Computed values

CuI (P3m1), 2D sheet, 3 layers; PBE+D3(BJ)+SOC; computed smallest direct gap 1.867 eV [measured: bulk CuI (zincblende, F-43m): band gap 3.1 eV]
WZnO4 (P2/c); HSE06@PBE; computed smallest direct gap 4.704 eV
LiAgF2 (P63/mmc), (11-20) surface, 5.9 Å film; GGA-PBEsol; computed smallest direct gap 1.813 eV
demicheleite-(I) (BiSI), (010) slab, 8.3 Å film; r²SCAN; computed smallest direct gap 2.455 eV [measured: bulk BiSI (Pnma): smallest direct gap 1.63 eV (room-temperature photoluminescence peak)]
InSc3YN5 (I4mm); HSE06+D3(BJ); computed smallest direct gap 1.190 eV
rock-salt ZnO (Fm-3m), (001) slab, 10.7 Å film; LDA (VWN); computed smallest direct gap 2.236 eV [measured: bulk ZnO (P63mc): band gap 3.3 eV (298 K)]
ZrSSe (Imma), (110) slab, 10.7 Å film; HSE06@PBE; computed smallest direct gap 1.591 eV
Ga2S3 (R-3c), (11-20) slab, 6.2 Å film; PW91; computed smallest direct gap 1.176 eV [measured: bulk Ga2S3 (monoclinic, Cc): band gap 3.05 eV (single crystal, 300 K, thermoreflectance)]